zirconium tin carbide MAX phase | BEEF-vdW | elastic constant C33 233 GPa | elastic constant C44 91.2 GPa | elastic constant C66 80.8 GPa
CeCu2Si2 (I4/mmm) | LDA | elastic constant C33 222 GPa | elastic constant C44 97.1 GPa | elastic constant C66 76.4 GPa
hcp Cd (P63/mmc) | revTPSS | elastic constant C33 62.2 GPa | elastic constant C44 22.4 GPa | elastic constant C66 42.9 GPa [experimental value: C33 51.3 GPa (hcp, single crystal), C44 18.5 GPa (hcp, single crystal), C66 37.74 GPa (single crystal, 300 K)]
bcc tungsten | LDA | elastic constant C33 574 GPa | elastic constant C44 151 GPa | elastic constant C66 151 GPa [experimental value: C44 160.7 GPa (single crystal, 300 K, adiabatic)]
rocksalt rubidium iodide | vdW-DF-cx | elastic constant C33 27.8 GPa | elastic constant C44 2.5 GPa | elastic constant C66 2.5 GPa [experimental value: C44 2.79 GPa (300 K)]
gamma'-molybdenum monocarbide | LDA | elastic constant C33 514 GPa | elastic constant C44 202 GPa | elastic constant C66 184 GPa
orthorhombic YCu2 (Imma, orthorhombic) | r²SCAN+D3 | elastic constant C33 129 GPa | elastic constant C44 12.9 GPa | elastic constant C66 13.0 GPa
tetragonal YNi2B2C (yttrium nickel borocarbide) (I4/mmm, tetragonal) | rev-vdW-DF2 | elastic constant C33 273 GPa | elastic constant C44 62.4 GPa | elastic constant C66 130 GPa [experimental value: C33 261 GPa (300 K, ultrasound), C44 67 GPa (single crystal, 300 K, ultrasonic time of flight), C66 140 GPa (77 K, ultrasonic phase method)]